Simulation summary

Be2Ge (space group Fm-3m, cubic); PET-OMAD-S (machine-learned potential); volume: 12.7 A^3/atom
rock-salt BaSe, at 3 GPa; LDA; volume: 32.2 A^3/atom; vs experimental value: BaSe (Fm-3m) at ambient pressure: volume = 35.94 Å³/atom (diffraction)